Calculated properties

[sX-LDA] Ga2Al3AsSb4 (Cm, No. 8), uniaxial strain ∥ [010]: +1%: computed E_gap = 0.80 eV
[HSE06] Ca2In3GaB4O14 (R3): computed E_gap = 4.44 eV
[HSE06] AgCu2PTe4 (Fmm2): computed E_gap = 0.56 eV
[PBEsol] Al4InP2Sb3 (Imm2, No. 44): computed E_gap = 0.71 eV
[HSE06] Mo2WPd3AlGe2 (Pm, No. 6): computed E_gap = 0.00 eV
[TASK] Sn2SiSe3S (Cm, No. 8), ordered Cm structure with 56% unlike-atom pairs: computed E_gap = 1.49 eV
[RS-DDH] KBaP (F-43m): computed E_gap = 1.98 eV
[rev-vdW-DF2] Zr4N2O5 (I4cm), +2% biaxial strain in the (110) plane, other dimensions held: computed E_gap = 2.32 eV
[TM] Ta4VMo (Amm2): computed E_gap = 0.00 eV
[HSE06] Ga2SeTe2 (R-3m, No. 166), keeping the Sb2SeTe2 lattice: computed E_gap = 0.00 eV; vs measured: unstrained Ga2SeTe2 (defect zincblende, vacancies without long-range order, F-43m): band gap 1.27 eV (optical transmission and reflectance)
[LDA] Mg2AgAlTe4 (I-42m, No. 121), -1.5% isotropic strain within the (100) plane: computed E_gap = 1.56 eV
[HSE06+D3] SrAt2 (P-3m1, No. 164): computed E_gap = 3.79 eV
[r2SCAN] Cu2NiSn (R3m, No. 160), pressurized to 2.5 GPa: computed E_gap = 0.00 eV
[r2SCAN] Cs2TlInCl6 (P4/mmm, No. 123): computed E_gap = 0.00 eV
[optB86b-vdW] Nb4WCr3N4 (Amm2, No. 38): computed E_gap = 0.00 eV
[HSEsol] TiPt2S3Se3 (P3m1, No. 156), +1.6% (0001) biaxial strain, out-of-plane dimension fixed: computed E_gap = 0.84 eV
[SCAN] IrGe (Pnma, No. 62), +5.4% [100]/[001] shear strain: computed E_gap = 0.00 eV; vs measured: unstrained IrGe (Pnma): band gap 0 eV (a metal, no gap)
[HSE06] Cd2HfZrN4 (Cmmm): computed E_gap = 0.00 eV
[RS-DDH] BaGa2GeO6 (R3, No. 146), ordered R3 structure with 33% unlike-atom pairs: computed E_gap = 3.65 eV
[M05-2X] beta-Ga2Se3, uniaxial strain ∥ [010]: -0.5%: computed E_gap = 4.69 eV; vs measured: unstrained Ga2Se3 (β, Cc): band gap 1.98 eV (300 K, electrical)
[r2SCAN+SOC] SrMgAg2In2 (P-3m1), +1% biaxial strain in the (0001) plane: computed E_gap = 0.00 eV
[PBEsol] BaVO3 (Pm-3m), -3% uniaxial strain along [111]: computed E_gap = 0.00 eV
[r2SCAN] AlB2N2Sb (P3m1, No. 156): computed E_gap = 0.00 eV
[mBJ] In2Ti2O7 (C2/m, No. 12), +2% (001) biaxial strain, out-of-plane dimension fixed: computed E_gap = 4.38 eV